Calculated properties

| crystal | space group | case | theory | remark | result | measured |
|---|---|---|---|---|---|---|
| CoNiSi4 | R-3m, rhombohedral | -0.8% biaxial strain in the (11-20) plane | DFT-PBE | - | lattice parameter c 37.10 angstrom; density 4.943 g/cm3; mean NN distance 2.288 angstrom; minimum first-shell distance around Si 2.254 angstrom; longest Si bond length in the first coordination shell 2.692 angstrom; (11-20) out-of-plane strain 0.596 % | - |
| HfZr2TiO8 | I-4, tetragonal | +2% uniaxial strain along [110] | DFT-PBEsol | - | lattice parameter c 10.37 angstrom; density 6.842 g/cm3; mean NN distance 1.972 angstrom; minimum first-shell distance around Hf 2.028 angstrom; longest Hf bond length in the first coordination shell 2.057 angstrom; mean strain normal to the load axis -0.979 % | - |
| tetragonal BaFe2As2 | - | - | DFT-PBE | doubtful | lattice parameter c 12.70 angstrom | a = 3.96, c = 12.99 Å (tetragonal, 298 K) |
| ZrSeTe | R3m | - | PBE+D3(BJ) | doubtful | lattice parameter c 19.79 angstrom | - |
| SbI3 | P6_3, hexagonal | -1.2% uniaxial strain along [11-20] | r2SCAN+D3(BJ) | - | lattice parameter c 7.200 angstrom; density 4.828 g/cm3; mean NN distance 2.803 angstrom; minimum first-shell distance around I 2.802 angstrom; longest I bond length in the first coordination shell 3.467 angstrom; mean strain normal to the load axis 0.291 % | unstrained SbI3 (R-3): density = 4.92 g/cm³ (290 K) |
| hcp Ag | P63/mmc | -1.2% biaxial strain in the (10-10) plane | DFT-PBEsol | - | lattice parameter c 4.623 angstrom; density 10.85 g/cm3; mean NN distance 2.836 angstrom; minimum first-shell distance around Ag 2.836 angstrom; longest Ag bond length in the first coordination shell 2.891 angstrom; (10-10) out-of-plane strain 1.318 % | unstrained Ag (P63/mmc): a = 2.93, c = 4.79 Å (diffraction); unstrained Ag (phase not stated): density = 10.5 g/cm³ (293 K, cubic) |
| AgCoO2 | R-3m, rhombohedral | - | DFT-PBEsol | doubtful | lattice parameter c 18.30 angstrom; average Ag-site bond length (6 nearest neighbors) 2.629 angstrom | a = 2.873, c = 18.336 Å (3-layer polytype, powder) |
| Hf2ZrTiO8 | I-42m, tetragonal | -0.8% uniaxial strain along [100] | DFT-PBE | - | lattice parameter c 10.54 angstrom; density 7.752 g/cm3; mean NN distance 1.979 angstrom; minimum first-shell distance around Hf 2.042 angstrom; longest Hf bond length in the first coordination shell 2.049 angstrom; mean strain normal to the load axis 0.365 % | - |
| Ba3Ag2 | R-3, rhombohedral | +2% uniaxial strain along [11-20] | DFT-PBEsol | - | lattice parameter c 18.90 angstrom; density 5.303 g/cm3; mean NN distance 3.223 angstrom; minimum first-shell distance around Ba 3.364 angstrom; longest Ba bond length in the first coordination shell 4.057 angstrom; mean strain normal to the load axis -0.490 % | - |
| Mo4FeCoB4 | P4/m, tetragonal | +1% biaxial strain in the (110) plane | DFT-PBE | - | lattice parameter c 3.215 angstrom; density 8.522 g/cm3; mean NN distance 2.126 angstrom; minimum first-shell distance around Co 2.275 angstrom; longest Co bond length in the first coordination shell 2.301 angstrom; (110) out-of-plane strain -0.710 % | - |
| NaMoO2 | R-3m, rhombohedral | +0.75% biaxial strain in the (11-20) plane | DFT-PBEsol | - | lattice parameter c 17.84 angstrom; density 6.089 g/cm3; mean NN distance 2.163 angstrom; minimum first-shell distance around O 2.120 angstrom; longest O bond length in the first coordination shell 2.309 angstrom; (11-20) out-of-plane strain -0.421 % | unstrained NaMoO2 (α-NaFeO2 type, R-3m): a = 2.92, c = 17.12 Å |
| Se | R-3, rhombohedral | - | r2SCAN+D3(BJ) | doubtful | lattice parameter c 4.481 angstrom | c = 4.47 Å (rhombohedral, X-ray diffraction) |